Computed values

In the lab, bulk PbSe0.5Te0.5 (alloy, Fm-3m) shows a band gap of 0.3 eV (300 K, optical gap).
Task: estimate the DFT-HSE06 result for the Pb2SeTe (100) surface [Pmmn] (thickness t = 13.3 Å).
Answer: calculated min. direct gap 1.132 eV

Task: estimate the r2SCAN+rVV10 result for a 2D sheet of CoSbS3 [C2/m] (layer number N = 1) (remark: doubtful: the gap is so narrow that the bands may be crossed or inverted).
Answer: calculated min. direct gap 0.111 eV

Task: estimate the evGW0@r2SCAN result for a sheet of MgI2 [P3m1] (4 layers).
Answer: calculated min. direct gap 6.258 eV

Task: estimate the DFT-r2SCAN result for the Rb2CaCl2I2 (100) surface [I4/mmm] (thickness t = 10.6 Å).
Answer: calculated min. direct gap 4.537 eV

Task: estimate the DFT-HSE06 result for CsIrS2 [P63/mmc].
Answer: calculated min. direct gap 2.384 eV

Q: What does GW (G0W0 from r2SCAN) give for Hf2TiO6 [P42/mnm]?
A: The calculated min. direct gap is 4.598 eV.

Task: estimate the HISS result for the wurtsalt ZnZrN2 (11-20) surface [P3m1] (thickness t = 6.5 Å).
Answer: calculated min. direct gap 3.714 eV

Task: estimate the DFT-HSE06 result for SrPS4 [P-1].
Answer: calculated min. direct gap 3.555 eV